First-principles data

Crystal	Space group	System	Functional	Remark	Result	expt.
Hf$_2$Si	No. 140	zinc dopant on a silicon site, on 1 of 8 sublattice sites	r2SCAN+SOC	-	density of electronic states g(E) within roughly 0.4 eV on either side of the Fermi level 0.551 states/eV per atom	-
CuHgInTe$_3$	No. 8	(010) surface plane, slab thickness = 11.1 Å	DFT-PBEsol	-	surface formation energy 0.30 J m-2	-
MoNiAl$_{10}$	No. 148	lithium dopant on a nickel site, on 1 of 4 sublattice sites	r2SCAN+rVV10	-	substitution energy 0.30 eV	-
Rh5Al	P4/mmm	(101) surface, 10.6 Å film	MS-PBEl	-	work function 4.42 eV	-
Ru2IrSi3	P4/mmm	-	HSEsol	-	computed VBM–CBM gap 0.00 eV	-
Ni$_5$Co$_5$Cu	No. 8	-	DFT-HSE06	-	density of electronic states g(E) within roughly 0.4 eV on either side of the Fermi level 0.294 states/eV per atom; spin polarization near the Fermi level -30.61 %; largest atomic spin magnetic moment 2.146 Bohr magnetons	-
Al$_2$AsBi	No. 122	neutral arsenic self-interstitial, 32 atoms per supercell	DFT-HSE06	-	computed largest energy gap near the Fermi level 0.484 eV; computed HOMO-LUMO energy gap ΔE$_{HL}$ 0.000 eV	-
SnPt$_2$STe$_3$Se$_2$	No. 8	-	rVV10	doubtful: it relaxed to a cell whose proportions differ from the given one's by over 8%	cell volume per atom 25.5 Å³ per atom	-
tetragonal AuMgNNi₂	P4/mmm	-	DFT-r2SCAN	-	formation energy -0.25 eV atom⁻¹	-
ordered Hf$_{0.5}$Ti$_{0.5}$S$_{0.5}$Se$_{1.5}$	No. 6	sheet, layer count 2	r2SCAN+D3(BJ)	-	ionization energy 5.65 eV	-
Ge3Si7C2	Cm	B substituting for C (next to 2 Ge and 2 Si), 1 in 6	DFT-PBEsol	-	substitution energy -0.63 eV	-
TiRhCu$_2$	No. 123	neutral copper-site vacancy, 32-atom cell, μ$_i$ = μ$_i$(pure element)	DFT-PBEsol	-	defect formation enthalpy ΔH$_f$ 1.19 eV	-
Bi$_6$MoO$_{12}$	No. 148	germanium dopant on a bismuth site, on 1 of 18 sublattice sites	DFT-PBEsol	-	total spin moment per cell 1 Bohr magnetons; largest atomic spin magnetic moment 0.226 Bohr magnetons	-
Cd$_2$ZnS$_3$	No. 9	-	DFT-HSE06	-	cell volume per atom 23.5 Å³ per atom	-
Zr$_2$NbSnS$_6$Te$_2$	No. 8	-	PET-MAD-S 1.6 (machine-learned potential)	doubtful: it includes the strain energy of another functional's geometry	ZrSnS$_3$Te–ZrNbS$_3$Te mixing energy (P3m1 endmembers as reference) -3.105 meV per atom	-
VAu3	P63/mmc	-	MACE-MPA-0 (machine-learned potential)	not the ground state	formation energy 0.05 eV atom⁻¹	-
FeB	No. 63	-	DFT-PBEsol	-	unit-cell parameter a 2.832 Å; lattice constant b 7.385 Å; unit cell dimension c 2.954 Å; D$_{calc}$ 7.165 g/cm3; mean nearest-neighbour distance 1.963 Å; minimum interatomic distance 1.817 Å	a = 2.951, b = 7.564, c = 2.953 Å (powder, X-ray diffraction, on the paper's own axes); FeB (Pnma): density 6.75 g/cm³
ZrAuGe$_2$	No. 12	neutral gold self-interstitial, 32 atoms per supercell	DFT-r2SCAN	-	density of electronic states g(E) within roughly 0.4 eV on either side of the Fermi level 0.373 states/eV per atom	-
TiSiC2	Pmc21	(010) surface, 11.9 Å film	SCAN	-	E$_{vac}$ − E$_{CBM}$ 3.33 eV	-
ordered CoGe$_{0.2}$Si$_{0.8}$	No. 83	(110) surface plane, slab thickness = 18.1 Å	BLYP	-	work function 4.10 eV	-
BaCu3O4	Cmmm	-	DFT-r2SCAN	doubtful	net magnetization 0.12 μB/atom	-
Pd$_8$Au	No. 139	(100) surface plane, slab thickness = 4.1 Å	EAM (force field)	-	surface formation energy 1.76 J m-2	-
ordered CsCuS$_{0.5}$Se$_{0.5}$	No. 38	-	vdW-DF3-opt1	doubtful: it includes the strain energy of another functional's geometry	formation energy -0.79 eV atom⁻¹	-
Ru$_2$Rh$_2$Co$_3$	No. 160	(11-20) surface plane, slab thickness = 5.2 Å	vdW-DF2	-	density of electronic states g(E) within roughly 0.2 eV on either side of the Fermi level 1.401 states/eV per atom; spin polarization near the Fermi level -24.94 %; largest atomic spin magnetic moment 1.874 Bohr magnetons	-
MgHfTi2O7	C2	neutral O vacancy (site 2 of 4), 33-atom cell, from the pure elements	SevenNet-0 (machine-learned potential)	-	defect formation enthalpy ΔH$_f$ 6.25 eV	-
Pt5AgSi	P4/mmm	neutral Si vacancy, 28-atom cell	DFT-HSE06	-	density of electronic states g(E) within roughly 0.4 eV on either side of the Fermi level 0.562 states/eV per atom	-
ordered Hf$_{0.75}$Ti$_{0.25}$SSe	No. 164	neutral oxygen in an interstitial position, 36 atoms per supercell	rVV10	-	density of electronic states g(E) within roughly 0.4 eV on either side of the Fermi level 0.208 states/eV per atom	-
ZnGaNO	Pca21	Ti substituting for Ga, 1 in 8	DFT-HSE06	-	computed largest energy gap near the Fermi level 2.796 eV; computed HOMO-LUMO energy gap ΔE$_{HL}$ 0.000 eV	-
ZnAl	P4/mmm	-	DFT-r2SCAN	-	unit-cell parameter a 2.805 Å; unit cell dimension c 3.895 Å	-
Sr$_2$Au$_3$Ga$_4$Bi	No. 21	zinc dopant on a gold site (5-fold site), on 1 of 9 sublattice sites	DFT-r2SCAN	-	density of electronic states g(E) within roughly 0.4 eV on either side of the Fermi level 0.339 states/eV per atom	-
cubic Ba₂O₆SnY	Fm3̄m	-	OFR2	-	density of electronic states g(E) within roughly 0.4 eV on either side of the Fermi level 0.778 states/eV per atom	-
Mg$_2$AgGa$_8$	No. 123	neutral silver on the gallium site (site 2 of 3), 33-atom cell, μ$_i$ = μ$_i$(pure element)	SevenNet-l3i5 (machine-learned potential)	-	defect formation enthalpy ΔH$_f$ -0.17 eV	-